Calculated properties

Formula, Space group, Functional, Remark, Result, measured
CaNi2Ga, P63/mmc, MACE-MPA-0 (machine-learned potential), -, "C44 22.39 GPa; Poisson's ratio from the Hill-averaged bulk and shear moduli 0.280; speed of sound (longitudinal, polycrystalline) 4.634 km/s; transverse sound velocity vt of the polycrystalline aggregate 2.560 km/s; θD from the mean sound velocity 322.1 K", -
TaW₅Mo₄, P4/mmm, PET-OMAD-S (machine-learned potential), -, "C44 96.58 GPa; Poisson's ratio from the Hill-averaged bulk and shear moduli 0.330; speed of sound (longitudinal, polycrystalline) 5.095 km/s; transverse sound velocity vt of the polycrystalline aggregate 2.565 km/s; θD from the mean sound velocity 341.9 K", -
Ru₅Rh₃Co₄, P3m1, MACE-MPA-0 (machine-learned potential), -, C44 110.6 GPa; Poisson's ratio from the Hill-averaged bulk and shear moduli 0.277, -
Zn₅S₂SeTe₂, I4̄m2, Stillinger-Weber (force field), -, "C44 36.25 GPa; Poisson's ratio from the Hill-averaged bulk and shear moduli 0.329; speed of sound (longitudinal, polycrystalline) 5.093 km/s; transverse sound velocity vt of the polycrystalline aggregate 2.570 km/s; θD from the mean sound velocity 297.4 K", -
Sc₂In₃N₅, R3m, PET-OMAD-S (machine-learned potential), -, "C44 36.91 GPa; Poisson's ratio from the Hill-averaged bulk and shear moduli 0.346; speed of sound (longitudinal, polycrystalline) 5.941 km/s; transverse sound velocity vt of the polycrystalline aggregate 2.885 km/s; θD from the mean sound velocity 391.6 K", -
MgCd₄S₅, I4̄m2, PET-OMat-S+D3(BJ) (machine-learned potential), -, "C44 24.90 GPa; Poisson's ratio from the Hill-averaged bulk and shear moduli 0.369; speed of sound (longitudinal, polycrystalline) 4.331 km/s; transverse sound velocity vt of the polycrystalline aggregate 1.973 km/s; θD from the mean sound velocity 227.7 K", -
FeCo₃Ga₄, P4/mmm, PET-OMat-S (machine-learned potential), -, C44 102.1 GPa; Poisson's ratio from the Hill-averaged bulk and shear moduli 0.321, -
Pt₃Ag₂, I4/mmm, MACE-MPA-0 (machine-learned potential), -, "C44 59.87 GPa; Poisson's ratio from the Hill-averaged bulk and shear moduli 0.356; speed of sound (longitudinal, polycrystalline) 3.715 km/s; transverse sound velocity vt of the polycrystalline aggregate 1.756 km/s; θD from the mean sound velocity 231.4 K", -
Ba₃Ru₂O₇, I4/mmm, PBEsol, doubtful, C44 52.95 GPa; Poisson's ratio from the Hill-averaged bulk and shear moduli 0.319, -
CdS, P4₂/mnm, Stillinger-Weber (force field), -, C44 32.01 GPa; Poisson's ratio from the Hill-averaged bulk and shear moduli 0.283, "CdS (hexagonal, P63mc): Poisson's ratio = 0.38 (polycrystal, 293 K)"
CrRu2, P63/mmc, PET-OMat-S (machine-learned potential), -, "C44 104.3 GPa; Poisson's ratio from the Hill-averaged bulk and shear moduli 0.296; speed of sound (longitudinal, polycrystalline) 6.443 km/s; transverse sound velocity vt of the polycrystalline aggregate 3.468 km/s; θD from the mean sound velocity 487.3 K", -
alpha-quartz GeO2, P3221, rigid-ion Morse (force field), -, "C44 19.66 GPa; Poisson's ratio from the Hill-averaged bulk and shear moduli -0.149; speed of sound (longitudinal, polycrystalline) 3.295 km/s; transverse sound velocity vt of the polycrystalline aggregate 2.477 km/s; θD from the mean sound velocity 310.2 K", "C44 = 37 GPa (single crystal, Brillouin scattering), longitudinal speed of sound = 4.1 km/s (α-quartz, polycrystal), transverse speed of sound = 2.55 km/s (α-quartz, polycrystal); GeO2 (amorphous): Poisson's ratio = 0.21, Debye temperature = 309 K (low-temperature limit)"